HgCd$_3$Te$_4$ (I$\bar{4}$2m) | HISS+SOC | calculated minimum direct band gap: 1.079 eV; vs expt.: Cd0.75Hg0.25Te (alloy, F-43m): optical gap 1.15 eV (film, electrodeposited as x = 0.72, annealed at 300 C with Hg loss, optical absorption)
Sn2GeSi5 (Cmm2) | DFT (PBEsol) | Debye temperature from elastic constants: 386.6 K
WAg$_5$ (R32) | MACE-MPA-0 (machine-learned potential) | bulk modulus B$_0$: 114 GPa
Pb$_4$SnS$_3$Se$_2$ (Imm2), (100) biaxial strain, ε = -2% | DFT (r2SCAN) | lowest optical-branch frequency at the BZ center (negative for an imaginary mode): -109.9 cm^-1
NiSi2 (Fm-3m), +3.6% biaxial strain in the (111) plane | DFT (r2SCAN) | volume per atom: 13.7 Å³/atom; vs expt.: unstrained NiSi2 (Fm-3m): volume 13.17 Å³/atom (diffraction)
Rb$_2$BiSbO$_4$ (C2), -3% [100] uniaxial strain | DFT (r2SCAN) | first-shell Bi bond distance (max.): 2.309 Å | average transverse strain: 1.246 %
Ra$_2$LaOsO$_6$ (Fm$\bar{3}$m) | r2SCAN+rVV10 (remark: not the ground state) | volume per atom: 16.1 Å³/atom
laitakarite (Bi$_4$Se$_2$S) | DFT (LDA) | average DOS within approximately ±0.2 eV of the Fermi level: 0.117 states/eV per atom | isotropic shear modulus μ (Hill approximation): 24.61 GPa | polycrystalline Young's modulus (Hill): 63.04 GPa | elastic stiffness coefficient c$_{11}$: 92.72 GPa | elastic stiffness coefficient c$_{12}$: 34.08 GPa | elastic stiffness coefficient c$_{13}$: 34.40 GPa